DFT results

HfN4Ti3 [No. 65]
functional: GGA-PBE
formation energy: -1.93 eV/atom

face-centered cubic Hf
functional: WC
volume: 21.5 Å³/atom
expt.: Hf (P63/mmc): volume = 22.38 Å³/atom (diffraction)

InLiSe2 [No. 166]
functional: GGA-PBE
bulk modulus: 41 GPa

cristobalite-type BO4P, biaxially strained by +3% in the (100) plane
functional: HSE06@PBE
theoretical band gap: 9.16 eV